[GGA-PBEsol] In₄PAs₂Sb (#160), +3% biaxial strain in the (0001) plane: elastic strain energy = 16.56 meV/atom, direction-averaged in-plane stress σ_ip (positive for tension) = 2.897 GPa
[GGA-PBEsol] KSrAl7Ge (P4mm) (remark: doubtful: it includes the strain energy of another functional's geometry): formation energy from the elements = -0.12 eV per atom
[GGA-PBEsol] GaAl₂N₃ (gallium aluminum nitride) (#119): calculated bandgap energy = 3.14 eV [experimental value: GaAl2N3 (alloy, P63mc): band gap 4.87 eV (film, optical transmittance and reflectance)]
[PET-OMat-S (machine-learned potential)] NiAs-type NiTe (P63/mmc), -2% uniaxial strain along [0001] (remark: without LO-TO splitting): top zone-centre optical mode = 214 1/cm
[HSE] Y₃ScSi₆N₈O₆ (#8): calculated bandgap energy = 4.00 eV
[GFN1-xTB (tight binding)] HfTi3O8 (P2/m), -1.5% biaxial strain in the (100) plane: mean atomic volume = 9.6 A^3/atom
[GGA-PBEsol] intermetallic LiCaAgAl (#216), at 7.5 GPa: lattice parameter along the a axis = 6.487 Å, density = 4.426 g cm⁻³, mean NN distance = 2.809 Å, shortest Li nearest-neighbour distance = 2.809 Å, longest Li bond length in the first coordination shell = 2.809 Å, volume change = -11.53 %
[rSCAN] Pd₃Zn₃SnGe (palladium zinc tin germanide) (#6) (remark: doubtful: it includes the strain energy of another functional's geometry): formation energy from the elements = -0.30 eV per atom
[rev-vdW-DF2] PdSe₂O₅ (#15), -3% biaxial strain in the (010) plane: lattice parameter along the a axis = 11.76 Å, lattice constant b = 5.776 Å, c = 6.873 Å, density = 5.142 g cm⁻³, mean NN distance = 1.775 Å, shortest Se nearest-neighbour distance = 1.718 Å [experimental value: PdSe2O5 (C2/c): a = 12.198, b = 5.55, c = 7.2 Å (193 K, X-ray diffraction, on the paper's own axes)]
[SCAN] Sr2RuSnO6 (P4/mmm), at 8 GPa (remark: not the ground state; doubtful): spin polarization ratio near the Fermi energy = -98.03 %, largest atomic spin magnetic moment = 1.386 μ_B
[LDA] Cs₂Al₂SO₃ (#166), +0.75% biaxial strain in the (0001) plane: hole effective mass m_h* harmonically averaged over directions = 1.808 m₀
[GGA-PBE] MgScYO₄ (magnesium scandium yttrium oxide) (#39), at 6 GPa (remark: doubtful): hole effective mass m_h* harmonically averaged over directions = 3.949 m₀
[GGA-PBE] WMo₂S₆ (tungsten molybdenum sulfide), ultrathin sheet, +2.4% biaxial strain in its plane: mean NN distance = 2.430 Å, height difference Δz between the highest and lowest atoms = 3.081 Å, shortest S nearest-neighbour distance = 2.429 Å, longest S bond length in the first coordination shell = 2.434 Å
[r²SCAN] wolframite-type MgWO4 (P2/c), +1.6% biaxial strain in the (100) plane: m_e* = 2.33 m₀
[PET-OMat-S (machine-learned potential)] Nb₂CN (#123), +4.5% uniaxial strain along [100]: elastic strain energy = 18.20 meV/atom, uniaxial tensile stress (negative in compression) = 11.29 GPa
[rev-vdW-DF2] Sn₃GeO₄ (#4), -2% biaxial strain in the (010) plane: calculated bandgap energy = 1.39 eV
[GW (G0W0@PBE)] NaLiCl₂ (sodium lithium chloride) (#123): calculated bandgap energy = 8.24 eV
[GGA-PBE] Y₂InGaO₆ (yttrium indium gallium oxide) (#187): m_e* = 0.37 m₀
[MACE-MPA-0 (machine-learned potential)] HfMo2N3 (P-3m1): second-order elastic constant C44 = 145.0 GPa, Hill-averaged Poisson ratio = 0.299, longitudinal wave velocity of the polycrystalline aggregate = 6.844 km/s, polycrystalline shear wave velocity = 3.661 km/s, Debye temperature from elastic constants = 551.0 K
[HSE] Cd₈Se₃Te₅ (#6), Pm order with 46% unlike pairs: calculated bandgap energy = 1.15 eV
[GGA-PBEsol] KNaCl2 (P-3m1), +1.5% biaxial strain in the (0001) plane, other dimensions held: hole effective mass m_h* harmonically averaged over directions = 1.543 m₀
[SevenNet-0 (machine-learned potential)] stannous oxide (#31) (remark: doubtful: it includes the strain energy of another functional's geometry): relative energy vs. the Cmc21 polymorph = -36.33 meV/atom
[r²SCAN+rVV10] PtReSe₄ (platinum rhenium selenide) (#156), at 4.5 GPa: net magnetic moment μ = 0.17 μB per atom
[PET-OMat-S (machine-learned potential)] rubidium lead trichloride (#221), at 2 GPa: mean atomic volume = 34.4 A^3/atom
[GGA-PBEsol] InGa₂AlP₄ (indium gallium aluminum phosphide) (#8), +2% biaxial strain in the (010) plane: calculated bandgap energy = 0.97 eV
[PET-OMat-S (machine-learned potential)] WSiC₂ (#156): isotropic shear modulus μ (Hill approximation) = 74.68 GPa, E_VRH = 201.2 GPa, second-order elastic constant C11 = 336.4 GPa, second-order elastic constant C12 = 144.2 GPa, second-order elastic constant C13 = 141.7 GPa, second-order elastic constant C33 = 468.1 GPa
[GGA-PBE] GeCuPF (#123): density of states within about 0.2 eV of the Fermi energy = 0.175 states/eV per atom, Fermi-surface average of v_F = 10.67 10⁵ m/s, isotropic shear modulus μ (Hill approximation) = 43.11 GPa, E_VRH = 108.7 GPa, second-order elastic constant C11 = 109.6 GPa, second-order elastic constant C12 = 28.59 GPa
[r²SCAN+D3(BJ)] NbMo₃S₈ (niobium molybdenum sulfide) (#25), +2.4% biaxial strain in the (010) plane, other dimensions held: density of states within about 0.4 eV of the Fermi energy = 0.214 states/eV per atom, elastic strain energy = 16.75 meV/atom, direction-averaged in-plane stress σ_ip (positive for tension) = 6.169 GPa
[PBE+D3(BJ)] CsSrF3 (Pm-3m) (remark: doubtful: it includes the strain energy of another functional's geometry): formation energy from the elements = -3.53 eV per atom
[WC] NiBrI, ultrathin sheet (remark: doubtful): EA = 4.70 eV
[r²SCAN] Hf₃Nb₃C₄ (hafnium niobium carbide) (#156), at 5 GPa: density of states within about 0.2 eV of the Fermi energy = 0.427 states/eV per atom
[MACE-MPA-0+D3(BJ) (machine-learned potential)] GeHf₂O₆ (#5): mean atomic volume = 19.3 A^3/atom